First-principles data

the (110) zinc-blende boron nitride surface (3.8 Å film) was studied in HSE06@PBE, where its theoretical lowest direct band-gap energy E_dir equals 2.153 eV. In experiments on BN (hexagonal (layered), P63/mmc), the smallest direct gap is 6.42 eV (film, 300 K, photocurrent excitation spectroscopy).

A free-standing 2D crystal of alpha-germanium monoselenide in Pnma (3 layers) was studied in DFT-LDA, where its theoretical lowest direct band-gap energy E_dir equals 0.586 eV. Measurements on GeSe (Pnma) find a smallest direct gap of 1.52 eV (nanostructure, 4 layers, diffuse reflectance).

the (010) monoclinic InGa₄AlN₆ surface in Cm (9.8 Å film) was studied in PBE0@PBE, where its theoretical lowest direct band-gap energy E_dir equals 3.584 eV.

Within revPBE, the (110) zinc-blende SiGe surface (5.9 Å film, hydrogen-capped) is found to have a theoretical lowest direct band-gap energy E_dir of 1.594 eV.

Within WC, the (100) tetragonal lanthanum oxide chloride surface (10.3 Å film) is found to have a theoretical lowest direct band-gap energy E_dir of 4.266 eV.

Within HSE06@PBE, chalcopyrite MgSiAs2 in I-42d is found to have a theoretical lowest direct band-gap energy E_dir of 1.751 eV. As measured, MgSiAs2 (I-42d) has a band gap of 1.83 eV.

Within PBE+rVV10L, orthorhombic Ga₂AlAs₃ in Imm2 is found to have a theoretical lowest direct band-gap energy E_dir of 0.859 eV.

A slab model of the (100) surface of zirconium oxide (about 8 Å thick, with Se for the outermost O) was studied in HSE06@PBE (remark: doubtful: the cells may differ in a second way, such as a distortion that only some of them made, so their differences needn't come from the stated change), where its theoretical lowest direct band-gap energy E_dir equals 3.345 eV.

Within HSE06@PBE, the (11-20) surface of BeSiP2 in R3m (10.8 Å film) is found to have a theoretical lowest direct band-gap energy E_dir of 1.604 eV.

the (110) cubic gallium(III) arsenide surface (18.3 Å film) was studied in HSE06@PBE, where its theoretical lowest direct band-gap energy E_dir equals 1.199 eV. Experiment gives bulk GaAs (F-43m) a band gap of 1.43 eV (bulk).

Within GLLB-SC, a free-standing 2D crystal of rhombohedral InGaSe₂ in R3m (2 layers) is found to have a theoretical lowest direct band-gap energy E_dir of 1.942 eV.

A (0001) slab of low quartz (silicon dioxide) (9.2 Å film) was studied in HSEsol, where its theoretical lowest direct band-gap energy E_dir equals 5.352 eV. As measured, bulk SiO2 (P42/mnm) has an optical gap of 8.75 eV (single crystal, 290 K, optical absorption threshold).

the (001) cubic elemental silicon surface in Ia-3 (10.0 Å film, hydrogen-capped) was studied in HSE03, where its theoretical lowest direct band-gap energy E_dir equals 0.881 eV. Measurements on bulk Si (BC8, Ia-3) find a band gap of 0.03 eV (direct).

Within PBE0@PBE, the (110) tetragonal zirconium orthosilicate surface in I4₁/amd (7.0 Å film) is found to have a theoretical lowest direct band-gap energy E_dir of 6.955 eV.

the (110) B3 aluminium arsenide surface (12.2 Å film) was studied in HSE06@PBE, where its theoretical lowest direct band-gap energy E_dir equals 2.276 eV. As measured, bulk AlAs (zincblende, F-43m) has a smallest direct gap of 3.02 eV (300 K, earlier measurement quoted from literature).

the (0001) h-magnesia surface (10.6 Å film) was studied in HSE06 hybrid DFT, where its theoretical lowest direct band-gap energy E_dir equals 4.862 eV. Experiment gives bulk MgO (Fm-3m) a band gap of 7.7 eV (approximate).

The (010) surface of Ge2Sc2SeTe4 in Cm (11.5 Å film) was studied in HSE06 hybrid DFT, where its theoretical lowest direct band-gap energy E_dir equals 1.887 eV.

monoclinic AgInCl₄ in C2/m was studied in PBE+D3(BJ), where its theoretical lowest direct band-gap energy E_dir equals 1.837 eV.

the (11-20) trigonal CaCd₂As₂ surface in P-3m1 (8.9 Å film) was studied in HSE06@PBE, where its theoretical lowest direct band-gap energy E_dir equals 0.884 eV.

Within r2SCAN meta-GGA, rhombohedral Sn₃SSe₅ in R3 is found to have a theoretical lowest direct band-gap energy E_dir of 1.068 eV. As measured, Sn3SSe5 (alloy, P-3m1) has an optical gap of 1.41 eV (300 K, piezoreflectance).

Within MS2, SnSiO4 in Cmmm is found to have a theoretical lowest direct band-gap energy E_dir of 2.544 eV.

the (11-20) rhombohedral MgZnO₂ surface in R-3m (9.0 Å film) was studied in PBE0@PBE, where its theoretical lowest direct band-gap energy E_dir equals 3.624 eV. Experiment gives MgZnO2 (alloy, P63mc) a band gap of 4.5 eV (film).

wurtzite cadmium(II) telluride was studied in HSE03, where its theoretical lowest direct band-gap energy E_dir equals 1.447 eV. In experiments on CdTe (P63mc), the band gap is 1.47 eV (film, UV-Vis absorption).

the (001) cubic tin(IV) sulfide surface in Fd-3m (7.8 Å film) was studied in PBE+D3, where its theoretical lowest direct band-gap energy E_dir equals 1.079 eV. In the lab, bulk SnS2 (P-3m1) shows a smallest direct gap of 2.88 eV (optical measurement).